Computed values

[HSE06] CdHg2ZnTe4 (R3m), on the lattice of MgHg2ZnTe4: computed minimum direct band gap = 0.732 eV
[HSEsol] Ag2F8U (I4/mmm): computed minimum direct band gap = 2.871 eV
[HSE06] BiO2 (C2/c): computed minimum direct band gap = 2.352 eV; vs experiment: optical gap = 2.0 eV (at an unstated temperature)
[SCAN+rVV10] HfS8SnTi2 (P3m1), at 3 gigapascals: computed minimum direct band gap = 0.648 eV